Ba3Al3As5 (R-3c): theory against experiment

Volume
- calculated, r2SCAN+rVV10: 29.12 Å³/atom
- experiment: 29.11 Å³/atom (200 K, diffraction)

Density
- calculated, r2SCAN+rVV10: 4.5 g/cm³
- experiment: 4.499 g/cm³ (rhombohedral, 200 K, from X-ray cell)